Simulation summary

When W2ReB6 (Cmcm) (no spin) is calculated with PBE, the calculated bandgap energy is 0.00 eV.

We ran r2SCAN+rVV10 on Co1 Li2 O4 V1 (Pc) and found that its magnetic moment per atom is 0.25 μB/atom.

We ran r2SCAN on As1 Cu3 S3 (R3c) and found that its magnetic moment per atom is 0.00 μB/atom.

We ran r2SCAN on Ba1 C2 Fe1 O6 (R3̄) and found that its maximum local moment m_max is 3.42 μ_B, its saturation magnetization is 0.00 T and its energy change from FM to the most stable non-FM ordering is -17 meV per magnetic atom.

We ran a learned potential (on structures that it relaxed and DFT didn't) on Na2Cu5S5 (P3m1) (ion: Na, by: vacancy, directions: 1) and found that its Na vacancy migration barrier from a machine-learned potential is 0.55 eV.

When Fe4 Hf2 Mn1 Pt1 (Fd3̄m) is calculated with r2SCAN, the enthalpy of formation is -0.19 eV/atom.

When Cl1 Ir1 Te1 (P2/m) is calculated with r2SCAN+rVV10, the crystallographic density Dx is 8.39 g/cm³, the energy of cohesion is 3.97 eV/atom and the density of states at the Fermi level is 0.286 per eV per atom.

When Ge3 La4 Sr1 (P6̄c2) is calculated with r2SCAN, the cell volume per atom is 31.2 Å³ per atom.

When Ba1 In2 Rh3 (P6/mmm) is calculated with r2SCAN, the crystallographic density Dx is 8.90 g/cm³, the energy relative to competing phases is -20 meV atom⁻¹, the energy of cohesion is 4.29 eV/atom and the density of states at the Fermi level is 0.52 per eV per atom.

We ran r2SCAN+U on CoO2H (R-3m) and found that its B0 is 234 GPa.

We ran r2SCAN+rVV10 on Cr1 In1 Rb1 Se3 (C2/m) and found that its enthalpy of formation is -0.92 eV/atom.

We ran r2SCAN on TlFeF6 (R-3) and found that its calculated bandgap energy is 2.29 eV.

We ran an optimally tuned hybrid (PBE-based, with a spin-orbit correction) on I1 O6 Sr1 Tl1 (P6̄c2) and found that its calculated smallest vertical gap minus fundamental gap at the optimally tuned hybrid level is 0.10 eV.

We ran PBEsol on NaHoO2 (R-3m) and found that its enthalpy of formation is -2.88 eV/atom.

When Ga1 La1 N2 (P2₁/c) is calculated with PBE, the crystallographic density Dx is 6.31 g/cm³, the energy relative to competing phases is 62 meV atom⁻¹ and the energy of cohesion is 5.17 eV/atom.

We ran HSE06 on Ga1 Li1 O2 (I4̄2d) and found that its cell volume per atom is 10.8 Å³ per atom. Experimentally, Ga1 Li1 O2 (Pna21) has a volume of 10.75 Å³/atom (diffraction).

When Fe1 Mn1 S2 (Pccm) is calculated with r2SCAN, the maximum local moment m_max is 3.94 μ_B and the saturation magnetization is 0.00 T.

We ran r2SCAN on Na1 Rb1 Sn2 (P2₁/c) and found that its cell volume per atom is 40.9 Å³ per atom.

When brown-phase BaLa₂CuO₅ is calculated with r2SCAN, the transport spin polarization for the optimal current direction is 0.0 %, the maximum altermagnetic splitting ΔE_max is 0.00 eV, the mean altermagnetic spin-splitting energy ⟨ΔE⟩ is 0.000 eV and the energy of the lowest non-altermagnetic order relative to the lowest altermagnetic order is -1.1 meV per magnetic atom.

We ran HSE06 on Ga2 Sr1 Te4 (I422) and found that its calculated Eg^dir is 1.32 eV. Experimentally, Ga2 Sr1 Te4 (I4/mcm) has a band gap of 0.93 eV (powder, 295 K, diffuse reflectance).

When Ar1 Cl3 Cs1 Zn1 (P2₁) is calculated with r2SCAN, the crystallographic density Dx is 3.02 g/cm³, the energy relative to competing phases is 4 meV atom⁻¹ and the energy of cohesion is 2.50 eV/atom.

We ran HSE06 on I3 Li1 Ra1 (Pm3̄m) and found that its calculated bandgap energy is 3.31 eV.

We ran PBE on Ir2 Li5 Mg2 Tm1 (R3̄m) and found that its cell volume per atom is 18.1 Å³ per atom.

We ran r2SCAN on HgPtS2 (P21/c) and found that its magnetic moment per atom is 0.00 μB/atom.